HgN3 (mercurous azide) (#14) | r²SCAN+D3(BJ) | mean atomic volume 16.1 Å³ per atom
NaAgBaCoV2O8 (P3m1) | DFT (r2SCAN) | mean atomic volume 13.4 Å³ per atom
Al6N2P3As (#156), pressurized to 2 GPa | GAM | mean atomic volume 17.1 Å³ per atom
2H-indium arsenide | TM | mean atomic volume 28.1 Å³ per atom [measured: InAs (F-43m): volume = 27.79 Å³/atom (diffraction)]
HfZr2CrC4 (C2/m) | DFT (r2SCAN) | mean atomic volume 11.9 Å³ per atom
Sn2BAs (#63) | hybrid DFT (HSE06) | mean atomic volume 20.4 Å³ per atom
ordered CdSe0.5S0.5 (#26) | rSCAN | mean atomic volume 27.1 Å³ per atom
BiTi2Sc2Sb (#107) | hybrid DFT (HSE06) | mean atomic volume 21.3 Å³ per atom